monoclinic Zn2NH2F3 (C2)
functional: r²SCAN+rVV10
mass density: 4.35 g/cm^3
cohesive energy: 3.55 eV atom⁻¹

orthorhombic Mg2OsC6N6 (Immm)
functional: r²SCAN+rVV10
mass density: 1.86 g/cm^3
decomposition energy ΔEd (compound minus competing phases): 218 meV per atom
cohesive energy: 6.03 eV atom⁻¹

RuAsTe (P21/c)
functional: r²SCAN
V/N: 20 A^3/atom

rhombohedral ZnCu3Mg2 (R-3m)
functional: GGA-PBE
V/N: 15 A^3/atom

triclinic Li3ICl6 (P-1)
functional: r²SCAN+D4
net magnetization: 0.0 Bohr magnetons per atom

cubic Sn3Y2Ca3O12 (Ia-3d), temperature: 300
functional: Boltzmann equation in PET-MAD, on a structure that the potential relaxed and DFT didn't
MLIP-BTE ⟨κ_lat⟩ at room temperature: 1.34 W m-1 K-1
lattice thermal conductivity along the most conductive direction at room temperature from the Boltzmann transport equation with a machine-learned potential: 1.34 W m-1 K-1
LTC in the most thermally resistive direction at room temperature from the phonon Boltzmann equation with MLIP force constants: 1.34 W m-1 K-1
κph anisotropy ratio (max/min, 300 K, MLFF + BTE): 1.00
orientation-averaged phonon thermal conductivity at room temperature excluding phonon-isotope scattering (BTE with MLIP force constants): 1.34 W m-1 K-1
mean ratio of phonon linewidth to phonon frequency at room temperature from the Boltzmann equation with MLIP force constants: 5.5 %

hexagonal PdBaP (P63/mmc)
functional: r²SCAN, from the optical spectrum
plasma frequency of the conduction electrons: 4.42 eV

Ta3Au7Cd6 (P4/mmm)
functional: r²SCAN+rVV10
degree of current spin polarization (negative when minority-spin dominated): 0.0 %
range of the plasma energy ħω_p over all directions (highest minus lowest): 3.63 eV

hexagonal Nb2MgB6 (P6/mmm)
functional: r²SCAN
calculated energy gap: 0.0 eV

cubic ZnRhSb (F-43m)
functional: GGA-PBEsol
logarithmic average phonon frequency ω_log: 7.9 meV
London magnetic penetration depth of the defect-free crystal: 39 nm
intrinsic coherence length ξ0: 124 nm
relative width of the superconducting gap distribution on the Fermi surface: 32 %
λ × mean-squared phonon energy: 117 meV²

rhombohedral AgGeBr3 (R3c)
functional: r²SCAN+rVV10
E_form: -0.5 eV atom⁻¹

Au2Ga5Sb (P-3m1)
functional: r²SCAN+rVV10
net magnetization: 0.0 Bohr magnetons per atom

Li5MgSi2 (P-4m2)
functional: r²SCAN
Allen-Dynes logarithmic average frequency ωln calculated with the r2SCAN functional: 26.1 meV
electron–phonon coupling constant times mean square phonon energy in r2SCAN: 297 meV²

rhombohedral TaTiC2 (R-3m)
functional: r²SCAN
lowest principal value of ρe-ph at room temperature from the r2SCAN functional: 15.04 micro-ohm cm
ρ_max/ρ_min over crystal directions in r2SCAN: 1.04
ρph(77 K) from Ziman's formula with r2SCAN: 1.40 micro-ohm cm
relative temperature coefficient of the electron-phonon resistivity, d(ln ρ)/dT, at room temperature: 0.46 % per K
r2SCAN Drude scattering time τ at room temperature: 7.9 fs
ħω_p (r²SCAN): 6.36 eV

hexagonal Pt2KTe2 (P63/mmc)
functional: GGA-PBEsol
bulk resistivity at room temperature: 29 micro-ohm cm

Zr2Au2In (P4/mbm)
functional: r²SCAN
net magnetization: 0.0 Bohr magnetons per atom

rhombohedral TaCu3TeSe3 (R3m)
functional: HSE
calculated Eg^dir: 2.73 eV

CsCl-type RhMg
functional: GGA-PBEsol
V/N: 15 A^3/atom
lab value: volume 14.88 Å³/atom (diffraction)

orthorhombic Cu3TlTe3 (Immm)
functional: PBEsol, quasi-harmonic to first order
PBEsol coefficient of linear thermal expansion (CLTE) at room temperature, averaged over the three axes: 24.2 10⁻⁶/K
PBEsol Grüneisen parameter γ at room temperature: 1.32
isochoric thermal pressure coefficient at room temperature calculated with the PBEsol functional: 2.19 MPa/K

rhombohedral Bi2CaNa4 (R-3m)
functional: r²SCAN+rVV10
εs: 18

BiMnSe2I (C2/m)
functional: HSE
calculated energy gap: 2.1 eV

trigonal Mn2SrN2 (P-3m1)
functional: HSE
calculated energy gap: 1.2 eV

rhombohedral BiTlTe2 (R-3m)
functional: r²SCAN
average electron effective mass: 0.16 m₀

BiOF (Pnma)
functional: r²SCAN
V/N: 15 A^3/atom
lab value: BiOF (P4/nmm): volume 14.57 Å³/atom (diffraction)